KAgC2 (space group P4/mmm), -2.25% biaxial strain in the (110) plane; HISS; calculated band gap 3.62 eV
Hf3S2Se3Te (space group P3m1), -2.4% biaxial strain in the (0001) plane; r2SCAN+D3(BJ); volume 24.2 Å³/atom
BiRhI6 (space group C2); RS-DDH+SOC; calculated band gap 1.89 eV
YSc2AlN4 (space group Pmmm); LDA (remark: doubtful: it includes the strain energy of another functional's geometry); formation energy -2.01 eV/atom
RbY2CsS4 (space group P-6m2); HSE; electron effective mass 0.52 m_e
magnesium hexafluorostannate (space group P312); vdW-DF2; shear modulus (Hill average) 33.48 GPa; Young's modulus (Hill average) 82.23 GPa; elastic constant C11 76.04 GPa; elastic constant C12 27.56 GPa; elastic constant C13 36.40 GPa
LuY3Ag2 (space group P4/mmm); rSCAN; density of states within about 0.2 eV of the Fermi level 0.940 states/eV per atom
indium arsenide (space group Cmc21); r2SCANh; volume 28.2 Å³/atom [expt.: InAs (F-43m): volume = 27.79 Å³/atom (diffraction)]
w-aluminum nitride; r2SCAN+rVV10; volume 10.4 Å³/atom [expt.: volume = 10.43 Å³/atom (diffraction)]
ZrRu4Zn2Ge (space group P4/mmm); r²SCAN; density 10.12 g/cm³; mean distance to the nearest neighbour 2.617 Å; lattice constant a 4.308 Å; lattice constant c 6.181 Å; mean distance from the Zr site to its 14 nearest neighbours 2.869 Å
LuTi2Al2Ga2 (space group Imm2); GGA-PBEsol; bulk modulus 105 GPa
NbAg2 (space group P6/mmm); HSE; volume 17.1 Å³/atom
ordered In0.75Al0.25As (space group Pmm2); PBEsol+D3(BJ); volume 25.9 Å³/atom
ordered Mg0.25Zn0.75Se0.75Te0.25 (space group Amm2), -1.5% biaxial strain in the (001) plane; GGA-PBEsol (remark: doubtful); mean electronic relative permittivity 7.092; long-wavelength refractive index (mean over directions) 2.663
MgLa2Y (space group P4mm); MACE-MPA-0 (machine-learned potential); elastic constant C44 31.24 GPa; Poisson's ratio (Hill average) 0.264; longitudinal speed of sound in a polycrystal 3.359 km/s; transverse speed of sound in a polycrystal 1.901 km/s; elastic Debye temperature 197.0 K
Ag2CuAl3 (space group Cmmm); rev-vdW-DF2; calculated band gap 0.00 eV
ScCu4Al (space group F-43m); WC; volume 13.5 Å³/atom
GaAl2BN4 (space group I-42m), at 9 GPa; HSE; calculated smallest direct gap 4.394 eV
Sc2AgSn (space group Fm-3m); HSEsol; calculated band gap 0.00 eV
Rb3CuI2 (space group Immm), +0.5% biaxial strain in the (001) plane; HSE (remark: without LO-TO splitting); highest zone-center phonon 71 cm-1
CsTlHgS2 (space group P2/c); r²SCAN; electron effective mass 0.42 m_e
NbNi2Si2 (space group I4/mmm); vdW-DF2; lowest optical phonon at the zone centre (negative if imaginary) 126.2 cm⁻¹
CuSnO2 (space group P63/mmc); r²SCAN; formation energy -0.70 eV/atom
V2RhSi2 (space group P4/mbm); PET-OMat-S (machine-learned potential); elastic constant C44 126.0 GPa; Poisson's ratio (Hill average) 0.269; longitudinal speed of sound in a polycrystal 6.814 km/s; transverse speed of sound in a polycrystal 3.833 km/s; elastic Debye temperature 533.9 K
BaLaSn2O6 (space group Fm-3m), on the lattice of BaLaAl2O6; HSE; calculated band gap 0.00 eV
CuInS2 (space group P3m1); GGA-PBEsol; calculated smallest direct gap 0.417 eV [expt.: CuInS2 (chalcopyrite, I-42d): band gap = 1.5 eV]
ordered In0.5Ga0.25Al0.25Sb (space group P-4m2); r2SCAN+rVV10 (remark: doubtful: it includes the strain energy of another functional's geometry); formation energy -0.19 eV/atom
MgLaMn2Al (space group I-4m2); r²SCAN (remark: doubtful: it relaxed to a cell whose proportions differ from the given one's by over 8%; without LO-TO splitting); highest zone-center phonon 265 cm-1
Ag2CdSiSe4 (space group I-42m), +1% uniaxial strain along [001], other dimensions held; r²SCAN (remark: without LO-TO splitting); highest zone-center phonon 404 cm-1
K2ScSbTe3S (space group Pm), -1.2% uniaxial strain along [001]; HSEsol; calculated band gap 1.87 eV
PdSnF6 (space group R-3), +1.5% biaxial strain in the (0001) plane; r²SCAN (remark: without LO-TO splitting); highest zone-center phonon 552 cm-1
Al2InP3 (space group P6322), -3.6% biaxial strain in the (10-10) plane; GFN1-xTB (tight binding); volume 18.3 Å³/atom